Computed values

Formula, Symmetry, Case, Method, Result, experiment
LaAlGe, P63/mmc, "Hf substituting for La (site 1 of 2), 1 in 12", rVV10, density of states within about 0.4 eV of the Fermi level 0.419 states/eV per atom, -
Fe3Al2Si3, P-1, "Zn_Al (15-fold site), 1 in every 8 substituted", r²SCAN+rVV10, calculated widest gap near the Fermi level 0.241 eV; calculated gap between filled and empty levels 0.000 eV, "undoped Fe3Al2Si3 (P-1): band gap 0.18 eV (polycrystal, Arrhenius plot of resistivity)"